Computed values

Formula, Symmetry, Case, Theory, Result, measured
RbCuZnS2, Cmme, -, r2SCAN, formation energy -0.93 eV/atom, -
CsBrF6, R-3m, -1.5% uniaxial strain along [0001], PET-MAD-S 1.6+D3(BJ) (machine-learned potential), volume 17.8 Å³/atom, unstrained CsBrF6 (R-3): volume 17.48 Å³/atom (diffraction)